First-principles data

WC run on ordered Cd0.25Zn0.75Se0.25Te0.75 [R3m, #160] finished: ΔHf = -0.35 eV/atom
GGA-PBEsol run on Rb2K3NaO2Te [Pmm2, #25] (remark: doubtful) finished: hole effective mass (harmonic mean over directions) = 1.971 m_0
LDA run on ordered Al0.25Ga0.75OF [P-6m2, #187] finished: ΔHf = -2.70 eV/atom
GGA-PBEsol run on PdNiIn2 [Fm-3m, #225] (remark: without LO-TO splitting) finished: highest optical phonon frequency at Γ = 160 cm^-1
LDA run on Ti3Ir2Pt [P4/mmm], +2.4% biaxial strain in the (001) plane, other dimensions held finished: electronic density of states near the Fermi level (within about 0.2 eV) = 1.104 states/eV per atom, energy difference ΔE with respect to the unstrained lattice = 27.69 meV/atom, average in-plane normal stress (+ tensile, − compressive) = 11.48 GPa
HSE run on Al3BNP3 [Cm, #8], under 4 GPa finished: lowest zone-centre optic mode frequency (negative when imaginary) = 108.3 cm^-1
GGA-PBEsol run on ScInW2O8 [P-3m1, #164], under 6 GPa finished: atomic volume = 15.8 Å³ per atom
PBEsol+DMFT run on VInSbF6 [P3, #143] finished: max. long-lived d moment (PM state) = 2.971 μB, max. instantaneous d moment = 3.005 μB
HSE06+D3(BJ) run on Bi2Sb2S2TeSe3 [Cm] finished: theoretical bandgap = 0.17 eV
HISS run on HgGe2Sn2Te5 [Imm2] finished: atomic volume = 29.5 Å³ per atom
r²SCAN+D3(BJ) run on Zn2SnO4 [Imma, #74] (remark: doubtful) finished: average ε∞ = 4.798, zero-frequency electronic refractive index (directional average) = 2.191 [measured: Zn2SnO4 (Fd-3m): electronic permittivity 4.13 (film, optical reflectance), refractive index 2]
AM05 run on C15 NbCr2, -0.8% strain applied along the [001] axis finished: electronic density of states near the Fermi level (within about 0.2 eV) = 1.161 states/eV per atom, energy difference ΔE with respect to the unstrained lattice = 0.454 meV/atom, axial stress under uniaxial loading (tensile positive) = -1.263 GPa
HSE run on MgZrCo [Cmcm] finished: electronic density of states near the Fermi level (within about 0.2 eV) = 0.427 states/eV per atom
HSE run on IrIn6 [P4/mmm, #123] (remark: without LO-TO splitting) finished: highest optical phonon frequency at Γ = 158 cm^-1
GFN1-xTB (tight binding) run on SnSi2 [Imm2, #44] finished: atomic volume = 25.0 Å³ per atom
OFR2 run on ordered GaTe0.5S0.5 [R3m, #160] finished: electronic density of states near the Fermi level (within about 0.2 eV) = 0.237 states/eV per atom, average Fermi velocity = 7.160 10⁵ m/s
r²SCAN run on NbTi3Sb2P2 [P3m1], +1.5% uniaxial strain along [0001] finished: unit-cell parameter a = 3.639 Å, c-axis length = 12.75 Å, density = 6.153 g/cm^3, average distance from each atom to its closest neighbor = 2.545 Å, shortest bond length from P to its first coordination sphere = 2.428 Å, longest center-to-vertex distance in the P coordination polyhedron = 2.481 Å
GGA-PBEsol run on Y2CuZnP2O2 [P-4m2] (remark: without LO-TO splitting) finished: highest optical phonon frequency at Γ = 543 cm^-1
r²SCAN run on K2HfCl2I4 [C2/m, #12] finished: atomic volume = 37.7 Å³ per atom
LDA run on NaBrF2 [P63/mmc, #194] finished: theoretical minimum vertical band gap = 1.198 eV
r²SCAN run on CuNi2InSb [P3m1] finished: ΔHf = -0.11 eV/atom
LDA run on Li2IrIn [F-43m, #216] finished: ΔHf = -0.27 eV/atom
r²SCAN run on tetragonal ZrO2, +2% strain applied along the [100] axis finished: atomic volume = 11.4 Å³ per atom [measured: unstrained ZrO2 (P42/nmc): volume 11.13 Å³/atom (diffraction)]
GGA-PBEsol run on La2Ru3Mn [R-3m, #166] finished: lowest zone-centre optic mode frequency (negative when imaginary) = 66.87 cm^-1